2H-molybdenum(IV) selenide
functional: hybrid DFT (HSE06)
computed least direct gap: 1.82 eV
experimental value: smallest direct gap = 1.6 eV (2H)

InCs₅Te₄ [No. 23]
functional: r2SCAN+rVV10
net magnetic moment: 0.0 μB per atom

Co₂LiO₄ [No. 15]
functional: r2SCAN+U
volume: 9 Å³ per atom

(001)-oriented IrFe₂Na₃As₃ surface [No. 59]
functional: DFT (r2SCAN)
surface energy: 0.3 J/m²

ReCu₆Cs₈F₁₈ [No. 225]
functional: r2SCAN+U
remark: the magnetic order is undecided
largest atomic moment: 1.47 μB
magnetisation: 0.02 T
lead of parallel spins over the best other order: 0.0 meV per magnetic atom

Zn2OSe [P21/c]
functional: r2SCAN+rVV10
net magnetic moment: 0.0 μB per atom

RuPoBr₆ [No. 166]
functional: r2SCAN+rVV10
volume: 38 Å³ per atom

NaMn(SO4)2 [C2/m]
functional: r2SCAN+U
largest atomic moment: 3.34 μB
magnetisation: 0.00 T
lead of parallel spins over the best other order: -5 meV per magnetic atom

Na7VO6 [P213]
functional: DFT (r2SCAN)
formation energy: -1.9 eV per atom

(001)-oriented magnesium dicarbide surface [No. 136]
functional: r2SCAN+rVV10
surface energy: 0.5 J/m²

orthorhombic TiY₂O₅
functional: DFT (r2SCAN)
volume: 13 Å³ per atom

La2Th2Pu [I4/mmm]
functional: r2SCAN+rVV10
net magnetic moment: 0.0 μB per atom

SnGaV₂ [No. 2]
functional: DFT (r2SCAN)
net magnetic moment: 0.0 μB per atom

yttrium orthoscandate [No. 161]
functional: hybrid DFT (HSE06)
computed band gap: 6.3 eV
experimental value: YScO3 (phase not stated): band gap = 5.8 eV (film, co-sputtered on Ge)

AgCuRhTiO4 [Pm]
functional: r2SCAN+U
volume: 12 Å³ per atom

(210)-oriented CuPtHf surface [No. 62]
functional: DFT (r2SCAN)
surface energy: 1.8 J/m²

Ga₂OC₂N₄ [No. 36]
functional: r2SCAN+rVV10
formation energy: -0.4 eV per atom

manganese silicide [No. 123]
functional: DFT (r2SCAN)
volume: 11 Å³ per atom
experimental value: MnSi (P213): volume = 11.82 Å³/atom (diffraction)

BeMnAlBO6 [P21/c]
functional: r2SCANh
net magnetic moment: 0.0 μB per atom

GeV₂Se₅ [No. 11]
functional: r2SCAN+rVV10
remark: the magnetic order is undecided
net magnetic moment: 0.3 μB per atom

Cd₆MgNa [No. 187]
functional: DFT (r2SCAN)
density: 6.96 g/cm³
energy above competing phases: 26 meV/atom
cohesive energy: 1.23 eV/atom
states at Fermi level: 0.29 per eV per atom

Pb3YBiSe3 [Pm-3m], (110) surface
functional: r2SCAN+rVV10
work function: 3.7 eV

Co2Hf2NbN5 [Cmc21]
functional: DFT (r2SCAN)
density: 9.48 g/cm³
energy above competing phases: 104 meV/atom
cohesive energy: 6.31 eV/atom

AsTeCl [No. 62]
functional: r2SCAN+rVV10
density: 4.91 g/cm³
energy above competing phases: 23 meV/atom
cohesive energy: 2.68 eV/atom

GaZnPO [No. 33]
functional: r2SCAN+rVV10
density: 4.92 g/cm³
energy above competing phases: 142 meV/atom
cohesive energy: 3.75 eV/atom

(10-13)-oriented CoYSi surface [No. 194]
functional: DFT (r2SCAN)
work function: 3.6 eV

silver titanyl phosphate [No. 52], no spin
functional: r2SCAN+rVV10
computed least direct gap: 2.67 eV

(0001)-oriented cobalt disulphide surface [No. 164], no spin
functional: r2SCAN+rVV10
work function: 6.4 eV

HfLa₂O₄ [No. 64]
functional: DFT (r2SCAN)
net magnetic moment: 0.0 μB per atom

diniobium pentoxide [No. 5]
functional: G0W0 with the Bethe-Salpeter equation (from r2SCAN)
energy of the lowest direct exciton by G0W0 and the Bethe-Salpeter equation: 3.29 eV
computed binding energy of the exciton that the optical gap counts: 0.45 eV

ZrSi₆ [No. 63]
functional: DFT (r2SCAN)
density: 3.18 g/cm³
energy above competing phases: 34 meV/atom
cohesive energy: 5.06 eV/atom
states at Fermi level: 0.12 per eV per atom

Be₅Zn₇Si₆O₂₄ [No. 1]
functional: hybrid DFT (HSE06)
formation energy: -2.4 eV per atom